Calculated properties

crystal; space group; case; theory; mean atomic volume [Å3/atom]; observed
triclinic BaNiTiO₄; P-1, No. 2; -; r²SCAN+U; 12; -
trigonal Cu₄Si₃; P-3m1, No. 164; -; r2SCAN meta-GGA; 14; -
hexagonal SrNi₂H₆; P6/mmm, No. 191; -; r2SCAN meta-GGA; 9; -
SrFe2SiO5; P-1; -; r²SCAN+U; 13; -
triclinic SrCuS₂O₆; P-1, No. 2; -; r2SCAN meta-GGA; 14; -
monoclinic TiGeO₂; P2/m, No. 10; -; r²SCAN+U; 14; -
orthorhombic TaO₂(NO₃); Cmcm, No. 63; -; r²SCAN+rVV10; 13; -
triclinic SnVO₂; P1, No. 1; -; r²SCAN+U+rVV10; 15; -
hexagonal Lu₂Zn₂O₅; P6₃/mmc, No. 194; -; r2SCAN meta-GGA; 13; -
monoclinic Fe₂VO₅; C2/c, No. 15; -; r²SCAN+U; 10; -
monoclinic SrMnGa₂O₆; C2/c, No. 15; -; r²SCAN+U; 13; -
orthorhombic AgScIr₂O₆; Pnma, No. 62; -; r2SCAN meta-GGA; 12; -
NaMoSi2O6; P-1; -; r2SCAN meta-GGA; 11; -
hexagonal Os₅Ir₂B₇; P-6m2, No. 187; -; r2SCAN meta-GGA; 10; -
tetragonal Ti₂NiGe₂; P-4m2, No. 115; -; r2SCAN meta-GGA; 15; -
monoclinic AgGeF₃; P2₁/c, No. 14; -; r2SCAN meta-GGA; 16; -
cubic Y₃Co₆Al₂; Im-3m, No. 229; -; r2SCAN meta-GGA; 16; -
tetragonal HfTiO₄; I4₁/a, No. 88; -; r2SCAN meta-GGA; 11; -
rhombohedral Mo₂O₃; R-3c, No. 167; -; HSE06 hybrid DFT; 10; -
orthorhombic Nb₂AsP; Pmn2₁, No. 31; -; r2SCAN meta-GGA; 17; -
tetragonal Ca₂YFe₄Cu₂Ge₆; I4/mmm, No. 139; -; r2SCAN meta-GGA; 17; -
monoclinic Ca₃Zn₃Sc₂S₉; C2/c, No. 15; -; r2SCAN meta-GGA; 21; -
tetragonal KNiCoTe₂; I-4m2, No. 119; -; r²SCAN+rVV10; 24; -
monoclinic Ga₂HfTaN₅; Pc, No. 7; -; r2SCAN meta-GGA; 12; -
cubic ScInN₂; Fd-3m, No. 227; -; r2SCAN meta-GGA; 12; -
monoclinic MnRh₃Sb₄; P2₁, No. 4; -; r²SCAN+rVV10; 19; -
monoclinic LaCu₅Si; C2/m, No. 12; spin-unpolarized; r2SCAN meta-GGA; 16; -
triclinic WSbO₅; P1, No. 1; -; r²SCAN+rVV10; 12; -
InGaS; P-3m1; -; r²SCAN+rVV10; 24; -
monoclinic Ga₃CrTe₆; P2₁/m, No. 11; -; r²SCAN+rVV10; 29; -
fluorite-type PtSn₂; Fm-3m, No. 225; -; r2SCAN meta-GGA; 23; volume 22.19 Å³/atom (diffraction)
cubic Co₂FeGa; Fm-3m, No. 225; -; DFT (PBEsol); 11; volume 11.80 Å³/atom (diffraction)